First-principles data

formula  space group  case  experiment  functional  remark  result
PdSi4  Ccce  -  -  LDA  doubtful  density of electronic states g(E) within roughly 0.2 eV on either side of the Fermi level 0.198 states/eV per atom
PbHgS₂  P3m1, #156  -  -  PET-OMat-S (machine-learned potential)  -  min. optical phonon freq. at Γ (imag. as negative) 29.25 cm⁻¹
MgAgCl3  P21/m  -  -  r2SCAN  -  mean atomic volume 23.1 Å³ per atom
Nd2O3  P-3m1  -  Nd2O3 (P321): volume 15.35 Å³/atom (diffraction)  r2SCAN  doubtful: the cell isn't fully relaxed  mean atomic volume 15.2 Å³ per atom
Li₅RuO₄  C2/m, #12  -  -  r2SCAN  -  CBM effective mass 1.90 m_e
ZnCdP₈  P1̄, #2  -  -  PET-MAD-S 1.6 (machine-learned potential)  -  G_VRH 31.04 GPa; Hill-averaged Young's modulus 79.67 GPa; Hill-averaged Poisson ratio 0.283; longitudinal sound velocity v_l (polycrystalline) 5.317 km s⁻¹; transverse sound velocity v_t of the polycrystalline aggregate 2.923 km s⁻¹; elastic-constant Debye temperature T_D 360.7 K
vanadium trifluoride  -  sheet  -  HSE06  doubtful: this k-mesh is coarse for a metal  work function φ 6.62 eV
Sn₃Ge₄SeTe₆  C2/m, #12  -  -  HSE06  -  calculated E_g 0.44 eV
Ga₄AlP₃As₂  Imm2, #44  -  -  GFN1-xTB (tight binding)  -  elastic-constant Debye temperature T_D 348.0 K
C₅H₁₂Cl₂N₄OZn  P1̄, #2  at 6 GPa  C5H12Cl2N4OZn (P-1) at ambient pressure: volume 11.14 Å³/atom (100 K, diffraction)  LDA  -  mean atomic volume 7.9 Å³ per atom
Ga₄AlP₅  R3m, #160  +2.4% biaxial strain in the (0001) plane  -  PBEsol  -  hole effective mass (harmonic mean over directions) 0.228 m_e; E(ε) − E(0) 13.11 meV atom⁻¹; mean in-plane stress σ_∥ (positive = tensile) 4.300 GPa
SnGe₃Pb₆  I4̄m2, #119  -3% biaxial strain in the (001) plane  -  PBEsol  -  density of electronic states g(E) within roughly 0.2 eV on either side of the Fermi level 0.169 states/eV per atom; E(ε) − E(0) 9.006 meV atom⁻¹; mean in-plane stress σ_∥ (positive = tensile) -1.282 GPa
CaAgO₂  P4/mmm, #123  -  -  HSE06  -  density of electronic states g(E) within roughly 0.2 eV on either side of the Fermi level 0.229 states/eV per atom; mean Fermi velocity ⟨v_F⟩ 8.381 10⁵ m/s
Ca2PtNi3  R-3m  -  -  HSE06  -  min. optical phonon freq. at Γ (imag. as negative) 113.8 cm⁻¹
Al₃BAs₄  R3m, #160  -  -  HSE06  -  calculated minimum direct band gap 1.138 eV; hole effective mass (harmonic mean over directions) 0.238 m_e
TaNb₇N₄  P3m1, #156  -  -  PBEsol  -  density of electronic states g(E) within roughly 0.4 eV on either side of the Fermi level 0.414 states/eV per atom
Ta₄RhFe₃  P4/mmm, #123  -  -  r2SCAN  -  mean atomic volume 14.9 Å³ per atom
Fe4As3PSe4  P1  P1 order with 50% unlike pairs  -  PBEsol  -  mean atomic volume 15.0 Å³ per atom
C₄H₆N₄O₃S₂  P1̄, #2  at 3 GPa  -  HSE06+D3  -  longest H–X distance (X = first-shell neighbor) 1.091 Å; change in cell volume -12.71 %
Ru₅Al₆  Immm, #71  -  -  PET-OMat-S (machine-learned potential)  -  mean atomic volume 14.6 Å³ per atom
NaAlSi  P4/nmm, #129  -  volume 21.03 Å³/atom (diffraction)  PET-OMat-S (machine-learned potential)  -  mean atomic volume 21.0 Å³ per atom
BaBi₂Al₂O₇  R32, #155  -1% uniaxial strain along [0001]  -  r2SCAN-L  -  mean atomic volume 17.6 Å³ per atom
Li₉NO₃  Pm3̄m, #221  -  -  r2SCAN  -  hole effective mass (harmonic mean over directions) 1.671 m_e; median energy of optical transitions 8.757 eV
C₃H₆N₈  P1̄, #2  +2% biaxial strain in the (001) plane, other dimensions held  -  rVV10  doubtful  CBM effective mass 4.23 m_e
Eu3SnZnTe5  R3m  at 1 GPa  -  PET-OMat-S (machine-learned potential)  -  mean atomic volume 31.9 Å³ per atom
C₁₈H₁₀Cl₂O₂S₂  P1̄, #2  -2.4% uniaxial strain along [100]  -  r2SCAN+D3(BJ)  doubtful  CBM effective mass 6.92 m_e
Ta₆Ni₇  R3̄m, #166  -  -  EAM (force field)  -  C44 34.94 GPa; Hill-averaged Poisson ratio 0.356; longitudinal sound velocity v_l (polycrystalline) 4.070 km s⁻¹; transverse sound velocity v_t of the polycrystalline aggregate 1.926 km s⁻¹; elastic-constant Debye temperature T_D 270.0 K
SrVAsO₆  P312, #149  -  -  LC-ωPBE  -  calculated minimum direct band gap 8.668 eV
RhZn₂Ga  P2₁/m, #11  -  -  PET-MAD-S 1.6 (machine-learned potential)  without LO-TO splitting  highest optical phonon frequency at Γ 253 cm⁻¹
RaCrS₂  P4/nmm, #129  spins ferromagnetic  -  LDA  -  magnetization M 0.99 μB per atom
NaSr₂Ca₂B₃N₆  Fmmm, #69  -  -  SevenNet-l3i5 (machine-learned potential)  -  formation energy -1.11 eV/atom
TaSn₂S₂Se₄  Cm, #8  -  -  rVV10  -  min. optical phonon freq. at Γ (imag. as negative) 41.76 cm⁻¹